Calculated properties

At the GW (G₀W₀@PBE) level, ordered CaCl1.5Br0.5 in P-6m2, No. 187 shows a computed minimum direct band gap of 6.671 eV.
At the PBEsol level, KBSi2O6 in P212121 shows a mean atomic volume of 12.3 Å^3/atom. In the lab, it shows a volume of 12.23 Å³/atom (diffraction).
At the PBE level, GaBAsSb in P3m1, No. 156 shows a N(E) within ~0.2 eV of EF of 0.397 states/eV per atom, a ⟨vF⟩ of 8.453 10⁵ m/s, a c11 of 121.5 GPa, a c12 of 52.53 GPa, a c13 of 32.15 GPa and a c33 of 88.65 GPa.
At the vdW-DF level, CaCu5-type LaNi5 in P6/mmm (at 4 GPa) (remark: doubtful: the smearing may have much effect on the result) shows a degree of spin polarisation around EF of -17.42 % and a maximum atom-resolved spin moment of 0.220 Bohr magnetons.